DFT results

| Formula | Symmetry | System | Theory | Remark | Result | measured |
|---|---|---|---|---|---|---|
| Pb2ZrSnO6 | Pmm2 | - | DFT-HSE06 | - | theoretical E<sub>g</sub> 3.4 eV | - |
| WSSe | - | sheet | DFT-PBEsol | - | theoretical E<sub>g</sub> 1.8 eV | - |
| LaYAl<sub>2</sub>O<sub>6</sub> | R32, no. 155 | uniaxially strained by +2.4% along [0001], zero transverse strain | DFT-PBEsol | - | orientationally averaged effective hole mass (harmonic average) 1.661 mₑ; strain energy E<sub>s</sub> 6.585 meV/atom; uniaxial stress (tension positive) 8.474 GPa | - |
| Ni<sub>4</sub>Ag<sub>3</sub>In<sub>3</sub> | P2/m, no. 10 | - | DFT-PBE | - | volume 17 Å^3/atom | - |
| 4H-SiC | - | - | GW (G₀W₀@PBEsol) | - | theoretical E<sub>g</sub> 3.1 eV | band gap = 3.23 eV (4H, approximate) |
| VCoSi | Amm2 | +3% biaxial strain in the (001) plane | DFT-PBEsol | - | volume 12 Å^3/atom | unstrained VCoSi (Pnma): volume = 12.23 Å³/atom (293 K, diffraction) |
| ordered TiIn<sub>0.25</sub>Al<sub>0.75</sub> | Cmmm, no. 65 | - | revTPSS | doubtful: it includes the strain energy of another functional's geometry | formation enthalpy -0.4 eV/atom | - |
| Ga<sub>2</sub>Al<sub>3</sub>BN<sub>6</sub> | P3m1, no. 156 | - | DFT-PBE | - | unit-cell parameter a 3.076 Å; c lattice constant 15.02 Å; density 4.252 g/cm3; average nearest-neighbour interatomic distance 1.829 Å | - |
| RuCu2Co2 | I4/mmm | - | DFT-PBEsol | - | total magnetic moment per atom 0.6 Bohr magnetons per atom | - |
| trigonal Se | P3<sub>2</sub>21, no. 154 | - | PBE+D3 | - | volume 26 Å^3/atom | volume = 27.10 Å³/atom (diffraction) |
| ordered Mg<sub>0.2</sub>Cd<sub>0.8</sub>O | Cm, no. 8 | -1% [010] uniaxial strain | DFT-PBEsol | - | longest O bond length in the first coordination shell 2.193 Å; mean strain normal to the load axis 0.390 % | - |
| gamma TiAl | - | - | DFT (LDA) | - | formation enthalpy -0.4 eV/atom | formation enthalpy = -0.377 eV per atom |
| Ni<sub>3</sub>O<sub>4</sub> | Fd-3m, no. 227 | biaxial ε<sub>∥</sub> = +3%, (001) plane | DFT (LDA) | - | average DOS within approximately ±0.4 eV of the Fermi level 0.635 states/eV per atom; strain energy E<sub>s</sub> 11.59 meV/atom; average in-plane normal stress (+ tensile, − compressive) 6.399 GPa | - |
| AlIn3AsSb3 | R3m | - | DFT-PBEsol | - | Hill shear modulus 22.38 GPa; VRH Young's modulus 57.90 GPa; C11 81.30 GPa; C12 30.56 GPa; C13 27.07 GPa; C33 89.44 GPa | - |
| Zr<sub>2</sub>CSi | Pmmn, no. 59 | - | DFT-PBE | - | average DOS within approximately ±0.2 eV of the Fermi level 0.277 states/eV per atom | - |
| Al<sub>3</sub>As<sub>2</sub>P | P3m1, no. 156 | - | PET-MAD-S 1.6+D3(BJ) (machine-learned potential) | - | lowest ω<sub>opt</sub>(Γ) (< 0 if imaginary) 68.16 1/cm | - |
| TiSi2O6 | C222 | at 6 GPa | DFT-HSE06 | - | theoretical E<sub>g</sub> (direct) 6.284 eV | - |
| Sc<sub>5</sub>GaN<sub>6</sub> | P-6m2, no. 187 | - | DFT-r2SCAN | - | electron band mass 0.56 mₑ | - |
| ordered Hg<sub>0.5</sub>Zn<sub>0.5</sub>Te | P3m1, no. 156 | - | DFT-PBE | - | formation enthalpy -0.3 eV/atom | - |
| MgZn3O4 | Cm | -4.5% biaxial strain in the (100) plane, other dimensions held | DFT-PBE | doubtful | strain energy E<sub>s</sub> 49.03 meV/atom | - |
| In<sub>6</sub>WO<sub>12</sub> | R-3, no. 148 | biaxial ε<sub>∥</sub> = +4.5%, (0001) plane | DFT-HSE06 | - | theoretical E<sub>g</sub> (direct) 3.484 eV | - |
| NbMo₂ReS₈ | P6̄m2, #187 | - | revPBE | - | average DOS within approximately ±0.4 eV of the Fermi level 0.393 states/eV per atom; spin polarization around the Fermi energy 9.41 %; largest single-site spin moment (m<sub>max</sub>) 0.338 μ_B | - |
| phoenicochroite (CrPb<sub>2</sub>O<sub>5</sub>) | - | +0.8% [100] uniaxial strain | DFT-HSE06 | - | theoretical E<sub>g</sub> 2.7 eV | CrPb2O5 (C2/m): band gap = 2.2 eV (film, spectral photoconductivity) |
| TiVMoC<sub>2</sub> | R3m, no. 160 | - | PET-OMAD-S (machine-learned potential) | without LO-TO splitting | highest-frequency Γ mode without LO–TO splitting 695 1/cm | - |
| rhombohedral BaTiO<sub>3</sub> | - | biaxial ε<sub>∥</sub> = -2.4%, (0001) plane | DFT (LDA) | - | volume 12 Å^3/atom | unstrained BaTiO3 (R3m): volume = 12.83 Å³/atom (diffraction) |
| WMoO6 | P4/nmm | +0.5% biaxial strain in the (001) plane | DFT-r2SCAN | - | volume 14 Å^3/atom | - |
| WZrTiS6 | - | sheet | DFT-r2SCAN | - | work function φ 5.6 eV | - |
| B<sub>2</sub>NAs | Amm2, no. 38 | - | PBE+D3(BJ) | - | density 3.638 g/cm3; average nearest-neighbour interatomic distance 1.582 Å; unit-cell parameter a 2.910 Å; b-axis lattice constant 6.677 Å; c lattice constant 5.195 Å; mean bond length between the As site and its 3 nearest neighbours 1.901 Å | - |
| Fe<sub>2</sub>Co<sub>3</sub>Ag<sub>3</sub> | P4mm, no. 99 | - | r2SCAN+rVV10 | doubtful | spin polarization around the Fermi energy -67.02 % | - |
| ordered Sn<sub>0.5</sub>Ge<sub>0.5</sub>O<sub>2</sub> | Pnc2, no. 30 | - | GW (G₀W₀@PBE) | - | theoretical E<sub>g</sub> (direct) 2.948 eV | - |
| SrCaZr<sub>2</sub>O<sub>6</sub> | Fm-3m, no. 225 | - | DFT-r2SCAN | - | electron band mass 0.52 mₑ | - |
| MgZn<sub>2</sub>O<sub>3</sub> | I-4m2, no. 119 | biaxial ε<sub>∥</sub> = +0.5%, (100) plane | DFT-PBEsol | without LO-TO splitting | highest-frequency Γ mode without LO–TO splitting 576 1/cm | - |